Simulation summary

When K₂NbO₆Ta (space group Fm3̄m) is calculated with GW (G0W0@PBEsol), the calculated band gap is 2.74 eV. As measured, KTa0.5Nb0.5O3 (alloy) has a band gap of 3.6 eV.

We ran HSE03 on Mg₂SeTe (space group R3m) and found that its calculated band gap is 2.41 eV.

We ran r2SCAN on a sheet of TiSnSSe3 (+3% uniaxial strain along a shortest lattice vector, other dimensions held) and found that its calculated band gap is 0.00 eV.

When SnO2 (space group P42/nmc) is calculated with GW (G0W0@LDA), the calculated band gap is 1.59 eV. Measurements on SnO2 (rutile, P42/mnm) find a band gap of 3.5 eV.

When Ga2SeS (space group P-6m2) (at 3 GPa) is calculated with HSEsol, the calculated band gap is 1.65 eV.

When a freestanding sheet of S₅Te₃W₄ (+1.5% biaxial strain in its plane) is calculated with SCAN, the calculated band gap is 0.00 eV.

When a sheet of Bi2SeTe2 (-2% uniaxial strain in its plane, at right angles to a shortest lattice vector) is calculated with HSE06@PBE, the calculated band gap is 1.50 eV.

We ran PBE on BaAl2TiO6 (space group I-42m) and found that its calculated band gap is 1.48 eV.

When YBCO (YBa2Cu3O7) (+3% uniaxial strain along [100], other dimensions held) is calculated with PBEsol, the calculated band gap is 0.00 eV.

We ran HSEsol on Mo₃Se₄Te₄W (space group Pm) (+2.25% biaxial strain in the (001) plane) and found that its calculated band gap is 0.91 eV.

We ran r2SCAN+rVV10 on BiGeIn₃Te₇ (space group P3m1) and found that its calculated band gap is 0.00 eV.

When Ga₂LiPd (space group Pm3̄m) is calculated with SCAN, the calculated band gap is 0.00 eV.

When hexagonal lanthanum(III) oxide (+3% biaxial strain in the (0001) plane, other dimensions held) is calculated with HSE06@PBE, the calculated band gap is 5.52 eV. Experiment gives unstrained La2O3 (P-3m1) a band gap of 5.4 eV (single crystal, optical absorption edge).

When GeMg₂N₄Si (space group Pc) (+2.25% uniaxial strain along [100]) is calculated with PBE0, the calculated band gap is 5.74 eV.

When Li₂MgSn (space group P6₃/mmc) (on the lattice of Li2MgPb) is calculated with HSE06, the calculated band gap is 0.00 eV.

We ran r2SCAN on CoAl (space group Pmm2) (started as Pm) and found that its calculated band gap is 0.00 eV. When CoAl (Pm-3m) is measured, the band gap is 0 eV (metallic, no gap).

We ran HSE06@PBE on CdZnS2 (space group R3m) (-1% biaxial strain in the (0001) plane) and found that its calculated band gap is 2.23 eV.

We ran HSE03 on MgTe₂Zn (space group Cm) (Cm order with 54% unlike pairs) and found that its calculated band gap is 2.07 eV.

When RbBrF₆ (rubidium hexafluorobromate(V)) (space group R3̄) (on the lattice of CsBrF6) is calculated with PBE, the calculated band gap is 4.08 eV.

We ran r2SCAN on NbSc₂Se₆Ta (space group R3) (+3% biaxial strain in the (0001) plane) and found that its calculated band gap is 0.00 eV.

When defect chalcopyrite CdGa2Se4 (space group I-4) is calculated with GLLB-SC, the calculated band gap is 2.55 eV. Measurements on it find a band gap of 2.43 eV (defect chalcopyrite, 298 K).

When BiIPSc (space group P3m1) is calculated with PBE+D3(BJ), the calculated band gap is 0.00 eV.

We ran PBE on Sn4GeSi3 (space group R3m) (+1% biaxial strain in the (0001) plane, other dimensions held) and found that its calculated band gap is 0.00 eV.

When Ca2PCl (space group P3m1) is calculated with LDA, the calculated band gap is 1.80 eV.